Calculated properties

DD-r2SCANH with spin-orbit coupling run on HgGa4P4Se (R3m, rhombohedral) finished: computed band gap = 1.60 eV
HSEsol run on Y3InO6 (R-3, rhombohedral) finished: computed band gap = 5.23 eV [observed: Y1.5In0.5O3 (alloy, Ia-3): band gap 4.7 eV (film, UV-vis transmission)]
vdW-DF-cx run on Ca7Sb3O2 (I4/mmm, tetragonal) finished: computed band gap = 0.00 eV
an optimally tuned hybrid with spin-orbit coupling run on InGaTe3 (Cc, monoclinic) finished: computed band gap = 1.40 eV
HSE06 run on Cs2InH5 (P4/mmm, tetragonal) finished: computed band gap = 2.53 eV
HSE06 run on La2HgS4 (C2/m) finished: computed band gap = 3.12 eV
HSE06 run on lead bromide chloride (PbBrCl) (Pnma, orthorhombic) finished: computed band gap = 4.35 eV
r2SCAN run on Y3Ni6Al2 (Im-3m, cubic) finished: computed band gap = 0.00 eV
HSE06 run on K2CuAs (Cmcm, orthorhombic) finished: computed band gap = 1.76 eV
HSE06 run on double perovskite La2ZnPtO6 finished: computed band gap = 3.40 eV
r2SCAN run on BaNiOsO6 (P312, trigonal) finished: computed band gap = 0.00 eV
HSE06 run on cubic K2LiAlF6 (Fm-3m, cubic) finished: computed band gap = 10.36 eV
HSE06 run on ordered GeTe0.5Se0.5 (R-3m, rhombohedral) finished: computed band gap = 0.48 eV
r2SCAN run on Sr3AlAs3 (Cmce, orthorhombic) finished: computed band gap = 1.32 eV
HSE06 run on NaBaLaWO6 (Pnnn) finished: computed band gap = 4.11 eV
DD-RSH-CAM with spin-orbit coupling run on AgGa5Se8 (P-42m, tetragonal) finished: computed band gap = 1.83 eV
HSE06 run on SrNb2O4 (Pbcm, orthorhombic) finished: computed band gap = 1.86 eV
HSE06 run on BiCu3Se4 (I-42m) finished: computed band gap = 0.00 eV
HSE06 run on zircon (ZrSiO4) finished: computed band gap = 6.45 eV [observed: band gap 7.1 eV (estimate from synchrotron-excited luminescence spectra)]
HSE06 run on HP-Bi2O3 (P31c) finished: computed band gap = 2.63 eV [observed: Bi2O3 (phase not stated): band gap 2.8 eV (300 K, direct)]
r2SCAN run on HoFe3Ge2 (P6_3/mmc, hexagonal) (remark: 4f levels left out) finished: computed band gap = 0.00 eV
r2SCANh run on Ag2HgGeTeSe3 (Cm, monoclinic) finished: computed band gap = 0.41 eV
HSE06 run on Mg2ZnSe2S (Cmc2_1, orthorhombic) finished: computed band gap = 3.50 eV
HSE06 run on germanium ditelluride (GeTe2) (I-42d, tetragonal) finished: computed band gap = 1.12 eV [observed: GeTe2 (phase not stated): optical gap 0.84 eV (film, annealed at 80 °C, partly crystallised, Tauc plot)]
TASK run on CdTi2O5 (Cmcm, orthorhombic) finished: computed band gap = 3.40 eV
HSE06 run on In2GeS (I-42d, tetragonal) finished: computed band gap = 0.61 eV
r2SCAN run on Ca2LaFe2GaO8 (Pm) finished: computed band gap = 1.55 eV
G0W0 with spin-orbit coupling run on Ag2HgSiSe4 (I-4, tetragonal) finished: computed band gap = 1.36 eV
HSE06 run on Pb2Ti3O8 (C2/m, monoclinic) finished: computed band gap = 2.81 eV
r2SCAN run on WRe2B (Cmcm, orthorhombic) finished: computed band gap = 0.00 eV
HSE06 run on NdGaO3 (Pnma) (remark: 4f levels left out) finished: computed band gap = 5.59 eV [observed: band gap 3.8 eV (single crystal)]
PBEsol run on TiNb2C3 (C2/m, monoclinic) finished: computed band gap = 0.00 eV